Computed values

Nb<sub>6</sub>VW in Amm2; r²SCAN; slope of ln(magnetic moment) vs. ln(volume): 3.06; bulk modulus −V(∂P/∂V): 181 GPa
Nb<sub>4</sub>MnRu<sub>3</sub> in P4/mmm; r²SCAN; magnetization M: 0.0 μB per atom
ZnScAlO<sub>4</sub> in Imma; r²SCAN; dE_g/dP: 27.2 meV/GPa; theoretical volume deformation potential of the band gap a<sub>V</sub>: -4.92 eV; theoretical dE_g^dir/d ln V: -4.92 eV; bulk modulus −V(∂P/∂V): 181 GPa
C<sub>28</sub>H<sub>36</sub>S<sub>2</sub> in P-1; r²SCAN+rVV10; volume per atom: 8 Å³ per atom
C<sub>10</sub>H<sub>24</sub>ClGaN<sub>2</sub>O<sub>2</sub> in P-1; r²SCAN+rVV10; electron occupation of the 4p subshell per gallium atom: 0.9; occupied Ga 4p band center relative to the valence band maximum: -3.43 eV; electron occupation of the 2p subshell per carbon atom: 3.0; occupied C 2p band center relative to the valence band maximum: -4.97 eV; electron occupation of the 2p subshell per oxygen atom: 4.8; occupied O 2p band center relative to the valence band maximum: -2.33 eV
MgHf2Ti in P4/mmm; r²SCAN; volume per atom: 21 Å³ per atom
Ta3Te2Se4 in P-6m2; HSE06; theoretical VBM–CBM gap: 0.0 eV
C<sub>15</sub>H<sub>10</sub>ClNO in P-1; r²SCAN+rVV10; 24 component of the elastic stiffness tensor in Voigt notation: 0.1 GPa; 25 component of the elastic stiffness tensor in Voigt notation: -0.1 GPa; 26 component of the elastic stiffness tensor in Voigt notation: 0.2 GPa; 34 component of the elastic stiffness tensor in Voigt notation: -9.9 GPa; 35 component of the elastic stiffness tensor in Voigt notation: -6.8 GPa; 36 component of the elastic stiffness tensor in Voigt notation: 1.4 GPa
Li2BaHfS4 in I-42m; r²SCAN; electron effective mass m*: 0.91 m₀
NbVCo in Imma; r²SCAN; 400–700 nm absorption cross section per volume of a sphere in water in the small-particle limit: 9.5 μm²/μm³; 700–1350 nm absorption cross section per volume of a sphere in water in the small-particle limit: 3.3 μm²/μm³
AgF2 in Immm; r²SCAN+rVV10; volume per atom: 14 Å³ per atom; vs observed: AgF2 (Pbca): volume 13.80 Å³/atom (diffraction)
Cu2Sn in Fd-3m; r²SCAN; volume per atom: 15 Å³ per atom
Cu<sub>2</sub>MnSnSe<sub>2</sub>S<sub>2</sub> in C2; r²SCAN; 44 component of the elastic stiffness tensor in Voigt notation: 34.5 GPa; 55 component of the elastic stiffness tensor in Voigt notation: 21.2 GPa; 66 component of the elastic stiffness tensor in Voigt notation: 33.3 GPa; 15 component of the elastic stiffness tensor in Voigt notation: -7.5 GPa; 25 component of the elastic stiffness tensor in Voigt notation: -0.8 GPa; 35 component of the elastic stiffness tensor in Voigt notation: 8.4 GPa
TiRhGa in P6<sub>3</sub>/mmc; r²SCAN (remark: metallic, and in good metals electrons carry most of the heat); Wiedemann–Franz electronic thermal conductivity at 300 K: 29 W m-1 K-1; B/G: 3.00; longitudinal elastic wave velocity (v<sub>l</sub>): 5.52 km s⁻¹; speed of sound (transverse waves): 2.65 km s⁻¹; average acoustic velocity: 2.98 km s⁻¹; Debye temperature T<sub>D</sub>: 363 K; lower limit of lattice thermal conductivity: 1.0 W m-1 K-1
Mg6AgIn5 in Cmmm; r²SCAN; plasma energy: 7.85 eV; v<sub>F</sub>,rms: 12.2 ×10⁵ m/s; product of resistivity and mean free path: 10.3 ×10⁻¹⁶ Ω m²; lowest plasma frequency ω<sub>p</sub>: 7.60 eV; Drude plasma energy (maximum over directions): 8.26 eV; resistivity scaling figure of merit ρλ for the best axis: 9.51 ×10⁻¹⁶ Ω m²
BaIr2GeB in I4mm; r²SCAN; imaginary dielectric function ε<sub>2</sub> (interband only) at 0.5 eV: 16; imaginary dielectric function ε<sub>2</sub> (interband only) at 0.75 eV: 11; imaginary dielectric function ε<sub>2</sub> (interband only) at 1 eV: 12; imaginary dielectric function ε<sub>2</sub> (interband only) at 1.25 eV: 15; imaginary dielectric function ε<sub>2</sub> (interband only) at 1.5 eV: 18; imaginary dielectric function ε<sub>2</sub> (interband only) at 2 eV: 12